Simulation summary

Q: What does BEEF-vdW give for TiNb2Sb in P42/mmc?
A: The E_form is -0.28 eV per atom.

Task: estimate the M06-SX result for Al2O8PSb in Cmmm.
Answer: calculated energy band gap 4.72 eV

Task: estimate the r2SCAN+rVV10 result for MoNbSe3Te in P3m1 (remark: doubtful: two programs disagree under rVV10).
Answer: D(E) averaged from about 0.2 eV below to about 0.2 eV above E_F 0.196 states/eV per atom and largest on-site spin moment 0.526 μ_B

Task: estimate the DFT-PBEsol result for AsBiTe4Tl2 in P2/m.
Answer: cell parameter a 7.599 Å, b 4.362 Å, unit-cell edge length c 8.050 Å, mass per unit volume 7.880 g/cc, ⟨d_NN⟩ 3.054 Å and β (conventional cell) 108.1 deg

Task: estimate the PET-OMat-S (machine-learned potential) result for Ga2AlP3 in I-4m2 (-0.75% biaxial strain in the (001) plane).
Answer: energy difference ΔE with respect to the unstrained lattice 0.963 meV atom⁻¹ and ⟨σ_∥⟩ (tension positive) -0.993 GPa

In the lab, Co3Mo (P63/mmc) shows a volume of 11.69 Å³/atom (diffraction).
Q: What does DFT-PBEsol give for Co3Mo in Pm-3m?
A: The volume is 11.1 Å³/atom.

Q: What does hybrid DFT (HSE06) give for H4PdSr2 in I4/mmm?
A: The calculated lowest direct bandgap is 1.972 eV.

Experiment gives unstrained CSi (8H, P63mc) a band gap of 2.86 eV (indirect, exciton gap).
Task: estimate the vdW-DF-cx result for 8H-CSi in P6_3mc (+1.5% strain applied along the [0001] axis).
Answer: calculated energy band gap 1.68 eV